L12 FePd₃, uniaxial strain ε = -2.4% along [110]
functional: r²SCAN
total magnetic moment per atom: 1.1 μB/atom
lab value: unstrained FePd3 (Cu3Au type, Pm-3m): saturation moment per atom 1.06 μB (300 K)

Pd2CuGe (Fm-3m)
functional: PBEsol
lowest optical phonon frequency at Γ (imaginary shown as negative): 131.6 1/cm

NaSbSe2 (C2/c), on the lattice of NaSbS2
functional: PBEsol
isotropic shear modulus μ (Hill approximation): 22.93 GPa
E_Hill: 57.56 GPa
Poisson's ratio (Hill): 0.255
aggregate compressional wave velocity V_P: 3.574 km s⁻¹
shear sound speed (polycrystalline): 2.049 km s⁻¹
Debye temperature Θ_D from the average sound velocity: 238.3 K

CaSc₂Zn₆ (P6/mmm), lattice parameters set to CaLa₂Zn₆ values
functional: PBEsol
density of states within about 0.2 eV of the Fermi energy: 0.759 states/eV per atom

ZrCo₂Zn (Fm-3m)
functional: OFR2
density of states within about 0.2 eV of the Fermi energy: 0.297 states/eV per atom
mean magnitude of the group velocity on the Fermi surface: 3.348 10⁵ m/s

Cs2AgBiBr6 (Fm-3m), +2.4% biaxial strain in the (001) plane, other dimensions held
functional: SCAN
calculated direct band gap: 2.502 eV
lab value: Cs2AgBiBr6 (Fm-3m): smallest direct gap 2.5 eV (film, optical absorption)

TiRh (Pmma)
functional: N12
density of states within about 0.4 eV of the Fermi energy: 1.067 states/eV per atom

TiFeCoAl (F-43m)
functional: r²SCAN
Poisson's ratio (Hill): 0.210
aggregate compressional wave velocity V_P: 7.841 km s⁻¹
shear sound speed (polycrystalline): 4.749 km s⁻¹
Debye temperature Θ_D from the average sound velocity: 683.4 K

Ir₅Co (Amm2), AFM ↑↓↑↓
functional: AM05
total magnetic moment per atom: 0.0 μB/atom

lead orthosilicate (Pnma), external pressure of 7.5 GPa
functional: HSE06
calculated direct band gap: 4.192 eV

V₂CSb (P6₃/mmc)
functional: HISS+SOC
density of states within about 0.2 eV of the Fermi energy: 0.560 states/eV per atom

Ba₂LuRuO₆ (Fm-3m), initialized in the P-1 phase
functional: HSE06
remark: not the ground state
total magnetic moment per atom: 0.3 μB/atom

bismuth niobate (Cmc2₁), biaxial ε_∥ = -0.75%, (001) plane
functional: MACE-MPA-0 (machine-learned potential)
mean atomic volume: 14 Å³/atom
lab value: unstrained BiNbO4 (P-1): volume 13.55 Å³/atom (diffraction)

cobalt digermanide (C2/m), under biaxial strain of +3% in the (001) plane, other dimensions fixed
functional: HSE06
density of states within about 0.2 eV of the Fermi energy: 0.382 states/eV per atom

silica (I4₁/amd)
functional: MACE-MPA-0 (machine-learned potential)
energy per atom referenced to the Pa-3 structure: -309.4 meV atom⁻¹

Nb3Co2NiSi3 (P3m1), +1% uniaxial strain along [0001]
functional: LDA
density of states within about 0.2 eV of the Fermi energy: 0.423 states/eV per atom

ScPt₅P (P4/mmm)
functional: HSE06
elastic tensor component C33: 385.4 GPa
elastic tensor component C44: 57.19 GPa
Poisson's ratio (Hill): 0.341
aggregate compressional wave velocity V_P: 4.570 km s⁻¹
shear sound speed (polycrystalline): 2.243 km s⁻¹
Debye temperature Θ_D from the average sound velocity: 301.4 K

MnFe₃PtCo (Pmm2), lattice parameters set to MnFe₃PtPd values
functional: TM
density of states within about 0.2 eV of the Fermi energy: 0.753 states/eV per atom
spin polarization ratio near the Fermi energy: -33.12 %
largest on-site spin moment: 3.226 μB

Sr₂AuP (R3m)
functional: N12
mean atomic volume: 31 Å³/atom

Hf4Fe4Cu2Rh2AlIn3 (Fmm2), -0.5% biaxial strain in the (001) plane
functional: r²SCAN
remark: doubtful
total energy per atom referenced to zero strain: 0.499 meV atom⁻¹
mean in-plane stress σ_∥ (positive = tensile): -1.032 GPa

Pb₃Si₃N₈ (P-6), biaxial ε_∥ = -0.8%, (0001) plane
functional: PET-MAD-S 1.6 (machine-learned potential)
total energy per atom referenced to zero strain: 1.198 meV atom⁻¹
mean in-plane stress σ_∥ (positive = tensile): -1.774 GPa

La₂Au₂AlInGa₄ (Pmm2)
functional: HSE06
enthalpy of formation: -0.7 eV/atom

barium dititanate (Pnma), uniaxial strain ε = +1.6% along [010]
functional: HSE06
calculated direct band gap: 4.618 eV

CrAu₅ (Cmmm), uniaxial ε_[010] = -3.6%, ε_⊥ = 0
functional: TM
calculated band gap: 0.0 eV

PtAg3Cu4 (Pmm2), +1.5% biaxial strain in the (100) plane
functional: MACE-MPA-0 (machine-learned potential)
mean atomic volume: 15 Å³/atom

In₂Al₅As₆Sb (R3m), uniaxial ε_[1-100] = +1.5%, ε_⊥ = 0
functional: r²SCAN
remark: doubtful: the gap is so narrow that the bands may be crossed or inverted
calculated direct band gap: 0.048 eV

BaSrCo4P8 (P4/mmm)
functional: SOGGA
mean atomic volume: 16 Å³/atom

ordered Sn₀.₂Ge₀.₈Te (Cm), uniaxial strain ε = -1% along [100]
functional: PBEsol
longest Te bond length in the first coordination shell: 3.240 Å
strain averaged over the two transverse directions: 0.233 %

HgBe₂Te₃ (Imm2)
functional: MN15
calculated direct band gap: 3.451 eV

Ru₂Pt (P-3m1), external pressure of 20 GPa
functional: vdW-DF-C09
density of states within about 0.2 eV of the Fermi energy: 1.188 states/eV per atom
spin polarization ratio near the Fermi energy: -5.43 %
largest on-site spin moment: 1.139 μB

Rb₂PbBr₂I₂ (I4/mmm)
functional: PET-OMAD-S (machine-learned potential)
mean atomic volume: 45 Å³/atom

K₂LaSbTe₃S (Pm)
functional: r2SCANh
calculated direct band gap: 2.304 eV